First-principles data

compound; symmetry; case; functional; remark; computed min. direct gap [eV]; experiment
orthorhombic I; Cmce; on the r2SCAN+rVV10 structure; HISS; -; 2.34; band gap = 1.3 eV
Cd4P2I3; Pbca; on the r2SCAN+rVV10 structure; r2SCANh; -; 2.52; -
chalcostibite CuSbS2; -; geometry optimized at the r²SCAN+rVV10 level; an optimally tuned hybrid with spin-orbit coupling; -; 1.59; smallest direct gap = 1.6 eV (300 K, optical absorption)
CsYCdSe3; Cmcm; geometry optimized at the r²SCAN+rVV10 level; LAK; -; 2.94; optical gap = 2.54 eV (for light along the 11.1 Å axis, at an unstated temperature, by optical absorption, on a single crystal)
cubic BaSnO3; Pm-3m; -; B3LYP; -; 2.81; smallest direct gap = 3.57 eV (cubic perovskite, single crystal, 300 K, STEM-EELS)
orthorhombic Sb2Se3; Pnma; -; r2SCAN-L; -; 1.14; smallest direct gap = 1.17 eV (orthorhombic, 298 K)
cotunnite-type PbBr2; Pnma; on the r2SCAN+rVV10 structure; HISS; -; 4.53; band gap = 4.23 eV (from exciton spectrum)
K3SmGa3B12S12I; P6322; -; optB86b-vdW; 4f levels left out; 2.50; optical gap = 2.35 eV (diffuse reflectance)